Simulation summary

vdW-DF-C09 run on Bi2Te3 in Imm2 finished: atomic volume = 34.7 A^3/atom; vs expt.: Bi2Te3 (R-3m): volume 33.87 Å³/atom (diffraction)
PET-MAD-S 1.6 (machine-learned potential) run on MgCd3S3Se in Pmmm, +1.5% biaxial strain in the (100) plane finished: atomic volume = 20.7 A^3/atom
PET-MAD-S 1.6 (machine-learned potential) run on monoclinic BaTeF₆ in C2 finished: atomic volume = 16.7 A^3/atom; vs expt.: BaTeF6 (Fdd2): volume 16.11 Å³/atom (diffraction)
GGA-PBEsol run on monoclinic YScC₃N₆ in Cm finished: atomic volume = 11.6 A^3/atom